[DFT (LDA)] Al2CS (P-4m2), applied [001]–[110] shear of +4.5%: energy difference ΔE with respect to the unstrained lattice = 8.024 meV/atom, shearing stress = 3.816 GPa
[DFT (PBEsol)] LaCoAl4Ge2 (R-3m): compression modulus = 90 GPa
[hybrid DFT (HSE06)] Zr2Ge (P4/nmm): near-Fermi-level density of states (DOS, window half-width ≈ 0.2 eV) = 0.527 states/eV per atom
[DFT (r2SCAN)] Y2SiC2N6 (C2/m) (remark: doubtful: the cell and its end members may not have kept one structure): mixing energy relative to Y2C3N6 and Y2Si3N6 in the C2/m structure = 262.7 meV/atom
[DFT (r2SCAN)] ThTlInF6 (P-6), biaxial ε_∥ = -1.5%, (0001) plane: average volume per atom = 17 Å3/atom
[DFT (LDA)] NaAuS3 (C2/c): m_h* (harmonic average over directions) = 1.054 m₀
[HISS+SOC] L12 TaRh3, under uniaxial strain of -2.4% in the [001] direction: average volume per atom = 14 Å3/atom [lab value: unstrained TaRh3 (Pm-3m): volume 14.38 Å³/atom (diffraction)]
[DFT (PBEsol)] BeZn3S2Se2 (Pm): enthalpy of formation = -0.8 eV per atom
[DFT (PBEsol)] Ca2AgSi (Fm-3m): lowest zone-centre optic mode frequency (negative when imaginary) = 79.93 cm^-1
[DFT (PBEsol)] Ca2LaSe3 (C2/m): average volume per atom = 26 Å3/atom
[DFT (PBEsol)] MgZn3Se3Te (Pmm2): v_t (polycrystal) = 2.156 km s⁻¹, Debye temperature (elastic) = 247.0 K
[HSE12] InGaScP3 (P63mc), on the lattice of InGaAlP3: calculated smallest direct gap = 2.172 eV
[B1WC] Ca2CdTeO6 (R3): calculated electronic band gap = 3.6 eV [lab value: Ca2CdTeO6 (P21/c): band gap 3.9 eV (powder, diffuse reflectance)]
[GW (G₀W₀@HSE06)] YHBrI (P6_3mc), at p = 2 GPa: calculated electronic band gap = 5.0 eV
[PET-OMat-S+D3(BJ) (machine-learned potential)] BeZnSeTe (Pmm2), under uniaxial strain of +1% in the [001] direction: average volume per atom = 22 Å3/atom
[DFT (r2SCAN)] MgTiNi4 (F-43m): resistivity ρ at 300 K = 31 μΩ·cm
[EAM (force field)] Ti4Co3Cu (Pmmm) (remark: without LO-TO splitting): top zone-centre optical mode = 306 cm^-1
[r2SCAN+SOC] V4Mo (R-3m), at 4 GPa: near-Fermi-level density of states (DOS, window half-width ≈ 0.2 eV) = 1.343 states/eV per atom
[DFT (r2SCAN)] Hg4Se3Te (R3m): average volume per atom = 31 Å3/atom
[rev-vdW-DF2] RhPt2Zn (Cmmm), -4.5% biaxial strain in the (001) plane (remark: without LO-TO splitting): top zone-centre optical mode = 259 cm^-1
[DFT (r2SCAN)] ZnAlPTe (R3m): m_h* (harmonic average over directions) = 0.285 m₀
[PET-OMAD-S (machine-learned potential)] In2ZrTi (P4mm): average volume per atom = 21 Å3/atom
[DD-r2SCANH] Cs2Au2ZrS3Se (P1): calculated electronic band gap = 2.7 eV
[DFT (PBEsol)] Li2ScRhO4 (P2/m) (remark: without LO-TO splitting): top zone-centre optical mode = 560 cm^-1
[DFT (r2SCAN)] TiIrCoAl (F-43m), at 4 GPa: near-Fermi-level density of states (DOS, window half-width ≈ 0.2 eV) = 0.266 states/eV per atom, average band velocity magnitude at E_F = 4.599 10⁵ m/s, DOS spin polarization near E_F = 99.94 %, maximum site-projected spin moment = 1.264 μ_B
[hybrid DFT (HSE06)] Ni2PbO4 (Fd-3m): lowest zone-centre optic mode frequency (negative when imaginary) = 107.7 cm^-1
[GAM] KRhF6 (R-3): enthalpy of formation = -1.9 eV per atom
[DFT (LDA)] WCu2 (P6/mmm), on the lattice of TiCu2 (remark: without LO-TO splitting): top zone-centre optical mode = 268 cm^-1
[DFT (PBEsol)] CdHg2Zn2S5 (Imm2): average volume per atom = 23 Å3/atom
[r2SCAN+D3(BJ)] NiS2 (P-3m1): average volume per atom = 16 Å3/atom [lab value: NiS2 (Pa-3): volume 15.24 Å³/atom (135 K, diffraction)]
[PET-MAD-S 1.6 (machine-learned potential)] baddeleyite-type TiO2 (P21/c), +1.5% biaxial strain in the (001) plane (remark: doubtful): average volume per atom = 10 Å3/atom [lab value: unstrained TiO2 (P21/c): volume 8.68 Å³/atom (diffraction)]
[DFT (PBEsol)] Zr2PtAl3 (P3m1): enthalpy of formation = -0.3 eV per atom